We ran r²SCAN on SrMg₂S₃ in P3̄m1 and found that its volume per atom is 20.6 A^3/atom.
We ran HISS on Cu₂Rh in P3̄m1 and found that its volume per atom is 12.6 A^3/atom.
When AlGe in Cm is calculated with optB86b-vdW, the volume per atom is 21.4 A^3/atom.
We ran GGA-PBEsol on MgZrSi in P6̄m2 and found that its volume per atom is 17.9 A^3/atom.
We ran GGA-PBEsol on AlCdAsSe in R3m and found that its volume per atom is 25.1 A^3/atom.
When ZnHg₃Se₄ in I4̄2m is calculated with revM06, the volume per atom is 27.7 A^3/atom.
Experimentally, unstrained ZnTe (P63mc) has a volume of 27.59 Å³/atom (diffraction). When hexagonal zinc telluride in P6₃mc (ε_biax = -1.2% in the (101̄0) plane) is calculated with rev-vdW-DF2, the volume per atom is 29.1 A^3/atom.
When SrAl2Te4 in I422 is calculated with BEEF-vdW, the volume per atom is 35.0 A^3/atom.
When RuMo₂TiN₂ in Imm2 is calculated with r²SCAN, the volume per atom is 11.7 A^3/atom.
We ran GGA-PBEsol on ZnCd3SSe2Te in Amm2 and found that its volume per atom is 27.1 A^3/atom.
When Ga3Ti (I4/mmm) is measured, the volume is 15.67 Å³/atom (diffraction). We ran PET-OMAD-S (machine-learned potential) on D022-Ga₃Ti and found that its volume per atom is 15.2 A^3/atom.
We ran r²SCAN-L on Co2HfGa in P4/mmm and found that its volume per atom is 13.5 A^3/atom.
We ran TM on Al₂AsSb in P3m1 (ε_biax = +1% in the (0001) plane) and found that its volume per atom is 26.1 A^3/atom.
When Cu2IrHg in P4/mmm is calculated with PET-OMAD-S (machine-learned potential), the volume per atom is 14.0 A^3/atom.
We ran r²SCAN on NiNbGe in P6₃mc and found that its volume per atom is 14.5 A^3/atom.
We ran BEEF-vdW on Hg₅CdTe₆ in P3m1 (+1.6% uniaxial strain parallel to [0001]) and found that its volume per atom is 38.4 A^3/atom.
We ran GGA-PBEsol on RhCsFrF₅ in Pmmm and found that its volume per atom is 22.0 A^3/atom.
Experiment gives BaS (Fm-3m) a volume of 32.58 Å³/atom (diffraction). When rock-salt barium sulfide is calculated with PET-OMAD-S+D3(BJ) (machine-learned potential), the volume per atom is 30.7 A^3/atom.
We ran r²SCAN on SrB2C2 in I4/mcm and found that its volume per atom is 11.9 A^3/atom.
When NbTiN in P4/nmm is calculated with GGA-PBEsol, the volume per atom is 12.5 A^3/atom.
When Y2In2GaN5 in R-3m is calculated with r²SCAN, the volume per atom is 12.7 A^3/atom.
We ran TM on Nb3AlC2 in P63/mmc and found that its volume per atom is 13.3 A^3/atom.
We ran WC on HgZnMgO₃ in P2/m (+2% uniaxial strain parallel to [001]) and found that its volume per atom is 11.9 A^3/atom.
When SiCN₂ in Pmn2₁ (ε_biax = +2% in the (001) plane) is calculated with optB88-vdW, the volume per atom is 9.3 A^3/atom.